{"formula": "ScInGa2O6", "sg": "R3", "xc": "SevenNet-l3i5 (machine-learned potential)", "min. optical phonon freq. at Γ (imag. as negative) [cm^-1]": 133.0}
{"formula": "CaPbF4", "sg": "R-3m", "case": "(0001) in-plane biaxial strain of +2%, no out-of-plane cell relaxation", "xc": "PET-MAD-S 1.6 (machine-learned potential)", "strain-induced change in total energy [meV/atom]": 6.323, "mean in-plane normal stress in the tension-positive convention [GPa]": 3.139}
{"formula": "27R-carborundum", "sg": "R3m", "case": "uniaxial strain ε = +1% along [1-100]", "xc": "GFN1-xTB (tight binding)", "electron effective mass [mₑ]": 0.58, "measured": "unstrained SiC (phase not stated): electron mass = 0.6 m_e"}
{"formula": "IrSb3", "sg": "Im-3", "case": "-2.4% uniaxial strain along [111], other dimensions held", "xc": "SevenNet-0 (machine-learned potential)", "min. optical phonon freq. at Γ (imag. as negative) [cm^-1]": 48.64}
{"formula": "SrLa", "sg": "Cmmm", "case": "constrained to the SrEu lattice", "xc": "DFT (PBEsol)", "remark": "doubtful", "electronic DOS in a window of about ±0.4 eV centered on the Fermi energy [states/eV per atom]": 1.829}
{"formula": "Mg4H7F", "sg": "Amm2", "case": "uniaxial strain ε = -1.5% along [010]", "xc": "DFT (PBEsol)", "remark": "without LO-TO splitting", "ω_max(Γ) [cm^-1]": 1498}
{"formula": "Ti2Pt3Se10", "sg": "P-3m1", "xc": "LDA (VWN)", "remark": "doubtful", "electronic DOS in a window of about ±0.4 eV centered on the Fermi energy [states/eV per atom]": 0.320}
{"formula": "CdSn5S6", "sg": "Pm", "case": "-1.5% biaxial strain in the (010) plane", "xc": "rVV10", "hole conductivity effective mass (directional harmonic mean) [mₑ]": 0.386, "strain-induced change in total energy [meV/atom]": 2.187, "mean in-plane normal stress in the tension-positive convention [GPa]": -0.960}
{"formula": "ScInN2", "sg": "P4/mmm", "case": "at 6 GPa", "xc": "DFT (PBE)", "computed direct band gap [eV]": 0.917}
{"formula": "ZrNbCN", "sg": "R3m", "xc": "DFT (PBEsol)", "resistivity–mean free path product in the basal plane [10⁻¹⁶ Ω m²]": 8.161, "ρ × λ parallel to the c axis [10⁻¹⁶ Ω m²]": 12.82}
{"formula": "GaAlTe2", "case": "sheet, biaxial in-plane strain ε = +0.8%", "xc": "PBEsol+SOC", "remark": "doubtful", "EA [eV]": 3.8}
{"formula": "anatase-type stannic oxide", "sg": "I4_1/amd", "case": "-1.2% equibiaxial strain in (001)", "xc": "r2SCAN meta-GGA", "mean atomic volume [Å³/atom]": 13, "measured": "unstrained SnO2 (P42/mnm): volume = 11.91 Å³/atom (diffraction)"}
{"formula": "InB2N2P", "sg": "P3m1", "xc": "r2SCAN meta-GGA", "density [g/cm³]": 4.864, "average nearest-neighbor distance [Å]": 1.802, "lattice parameter a [Å]": 3.137, "c [Å]": 7.830, "⟨d⟩ from the In site to its 4 NNs [Å]": 2.092}
{"formula": "Ge2TiZrO6", "sg": "P4/mmm", "xc": "r²SCAN+rVV10", "electron effective mass [mₑ]": 0.30}
{"formula": "SnGeSi2O8", "sg": "C2", "case": "-1.5% equibiaxial strain in (001)", "xc": "rigid-ion Morse (force field)", "strain-induced change in total energy [meV/atom]": 0.479, "mean in-plane normal stress in the tension-positive convention [GPa]": -0.209}
{"formula": "Ru5Ni3Ge4", "sg": "Pmm2", "xc": "DFT (PBEsol)", "mean atomic volume [Å³/atom]": 13}
{"formula": "Mo2SSe3", "case": "sheet, -1.6% biaxial strain in its plane", "xc": "PET-MAD-S 1.6 (machine-learned potential)", "strain-induced change in total energy [meV/atom]": 6.763, "average in-plane stress (tensile positive) [N/m]": -2.259}
{"formula": "tetragonal BaO2", "sg": "I4/mmm", "case": "+2% uniaxial strain along [100], other dimensions held", "xc": "optB88-vdW", "hole conductivity effective mass (directional harmonic mean) [mₑ]": 2.996, "strain-induced change in total energy [meV/atom]": 2.949, "uniaxial stress (tension positive) [GPa]": 2.569}
{"formula": "BN", "sg": "Fmm2", "case": "+2.4% uniaxial strain along [100], other dimensions held", "xc": "DFT-LDA", "remark": "without LO-TO splitting", "ω_max(Γ) [cm^-1]": 1344, "measured": "unstrained BN (hexagonal, AA' stacking, P63/mmc): highest zone-centre phonon = 1366 cm⁻¹ (Raman spectroscopy)"}
{"formula": "WSiC2", "sg": "P6_3mc", "case": "-2% equibiaxial strain in (11-20)", "xc": "DFT (PBE)", "electronic DOS in a window of about ±0.2 eV centered on the Fermi energy [states/eV per atom]": 0.444}
{"formula": "HfTiTe4", "sg": "P-3m1", "case": "uniaxial strain ε = -0.5% along [11-20]", "xc": "PBE+D3(BJ)", "average Poisson strain [%]": 0.107}
{"formula": "rock-salt indium(III) nitride", "sg": "Fm-3m", "case": "+1.5% [001] uniaxial strain, lateral dimensions fixed", "xc": "DFT (PBEsol)", "min. optical phonon freq. at Γ (imag. as negative) [cm^-1]": 220.3}
{"formula": "hcp cobalt metal", "sg": "P6_3/mmc", "case": "-0.8% equibiaxial strain in (0001)", "xc": "PET-OMat-S (machine-learned potential)", "strain-induced change in total energy [meV/atom]": 1.587, "mean in-plane normal stress in the tension-positive convention [GPa]": -2.944}
{"formula": "SnSSe", "sg": "P3m1", "case": "P3m1 ordering, 20% unlike pairs", "xc": "rev-vdW-DF2", "mean atomic volume [Å³/atom]": 25}